{"compound": "Ba8Te3SeH8", "space_group": "C2/m", "method": "HSE", "calculated smallest direct gap [eV]": 2.494}
{"compound": "SnSi2O6", "space_group": "No. 21", "system": "(001)-plane biaxial strain: +1.2%", "method": "r²SCAN", "calculated smallest direct gap [eV]": 4.004}
{"compound": "AgC2N3 (silver dicyanamide)", "space_group": "No. 62", "system": "under an applied pressure of 4 GPa", "method": "LDA", "calculated smallest direct gap [eV]": 3.193}
{"compound": "orthorhombic barium disilicide", "space_group": "No. 62", "system": "(010)-plane biaxial strain: +0.75%", "method": "r²SCAN", "calculated smallest direct gap [eV]": 1.176, "experimental value": "BaSi2 (Pnma): smallest direct gap = 1.39 eV (film, 500 nm, 295 K, direct absorption edge from photocurrent spectrum)"}
{"compound": "Ca2CdO3", "space_group": "No. 164", "method": "HSE", "calculated smallest direct gap [eV]": 4.146}
{"compound": "K6OSe2", "space_group": "P-3m1", "method": "TASK", "calculated smallest direct gap [eV]": 4.338}
{"compound": "Al7PSb6", "space_group": "No. 119", "method": "SCAN", "calculated smallest direct gap [eV]": 1.089}
{"compound": "C11H24Cl6In2Te2", "space_group": "No. 2", "method": "LDA", "calculated smallest direct gap [eV]": 3.304}
{"compound": "gamma-gallium selenide", "system": "+1.5% strain along [11-20], no Poisson relaxation", "method": "HSE06+D3", "calculated smallest direct gap [eV]": 1.736, "harmonic average of the effective mass of holes over crystal directions [m_e]": 0.354, "experimental value": "GaSe (phase not stated): hole mass = 0.5 m_e (density-of-states, approximate value, p-type, Hall constant); unstrained GaSe (R3m): band gap = 2.0 eV"}
{"compound": "LaClAt2", "space_group": "No. 160", "method": "DSH", "calculated smallest direct gap [eV]": 3.536}
{"compound": "Ba3SiS4O", "space_group": "No. 160", "system": "under an applied pressure of 0.5 GPa", "method": "r²SCAN", "calculated smallest direct gap [eV]": 3.299}
{"compound": "LaY3Hf4O14", "space_group": "No. 166", "method": "HSE", "calculated smallest direct gap [eV]": 5.224}